First-principles data

crystal  space group  case  theory  remark  result  measured
Ge8H24N6NiO4  P-1, #2  -  hybrid DFT (HSE06)  -  largest single-site spin moment (m_max) 1.690 μ_B  -
Hf2TiIrO8  C2/m  -4.5% biaxial strain in the (001) plane, other dimensions held  hybrid DFT (HSE06)  -  largest single-site spin moment (m_max) 0.708 μ_B  -
O  P4_2/mnm, #136  -  ωB97X  -  largest single-site spin moment (m_max) 0.838 μ_B  -
MnO  Cm, #8  at 8 GPa  BLYP  -  largest single-site spin moment (m_max) 4.030 μ_B  MnO (Fm-3m) at ambient pressure: ordered moment 4.79 μB (for Mn)
Pu2SOF2  P-4m2, #115  P-4m2 order with 67% unlike pairs  DFT (r2SCAN)  -  largest single-site spin moment (m_max) 4.571 μ_B; ΔE relative to the P-4m2 ordered structure (33% unlike pairs) -153.8 meV per atom  -
MnCoPd2Ni8  P-1, #2  +2.4% biaxial strain in the (001) plane, other dimensions held  DFT (r2SCAN)  -  largest single-site spin moment (m_max) 3.894 μ_B; total energy per atom referenced to zero strain 17.04 meV per atom; avg. in-plane stress (+ = tension) 8.883 GPa  -
Mo4MnGaSe8  F-43m, #216  -3% biaxial strain in the (111) plane  DFT (r2SCAN)  -  largest single-site spin moment (m_max) 3.176 μ_B  -
Ca3NiMnO6  R-3c, #167  -1.2% biaxial strain in the (11-20) plane  DFT-PBEsol  not the ground state  largest single-site spin moment (m_max) 2.559 μ_B; median ħω of optical transitions 5.729 eV; total energy per atom referenced to zero strain 3.070 meV per atom; avg. in-plane stress (+ = tension) -3.455 GPa  unstrained Ca3NiMnO6 (R-3c): ordered moment 2.2 μB (for Mn, neutron powder diffraction)
cubic perovskite BaVO3  -  -  DFT-PBEsol  doubtful  largest single-site spin moment (m_max) 0.269 μ_B  -
HfFeMg4  F-43m, #216  -  hybrid DFT (HSE06)  not the ground state  largest single-site spin moment (m_max) 3.380 μ_B  -
NaCuMnSe2  Cm  +1.6% biaxial strain in the (001) plane, other dimensions held  DFT-PBEsol  -  largest single-site spin moment (m_max) 3.858 μ_B; total energy per atom referenced to zero strain 3.511 meV per atom; avg. in-plane stress (+ = tension) 1.781 GPa  -
MnSn2TaO8  Immm, #71  -  r²SCAN-L  -  largest single-site spin moment (m_max) 3.639 μ_B  -
Li2MnSnSe4  I-4, #82  +3% biaxial strain in the (110) plane  DFT (r2SCAN)  -  largest single-site spin moment (m_max) 4.386 μ_B; total energy per atom referenced to zero strain 8.405 meV per atom; avg. in-plane stress (+ = tension) 1.804 GPa  -
FeBi2F8  C2/m  +1% biaxial strain in the (001) plane  r²SCAN+rVV10  -  largest single-site spin moment (m_max) 3.527 μ_B; total energy per atom referenced to zero strain 0.982 meV per atom; avg. in-plane stress (+ = tension) 1.086 GPa  -
U3O8  Cmmm, #65  +0.75% biaxial strain in the (010) plane  MS1  -  largest single-site spin moment (m_max) 0.864 μ_B; total energy per atom referenced to zero strain 1.415 meV per atom; avg. in-plane stress (+ = tension) 2.613 GPa  -
CuSn3O4  I4mm, #107  -  HSE06+D3(BJ)  not the ground state  largest single-site spin moment (m_max) 0.723 μ_B  -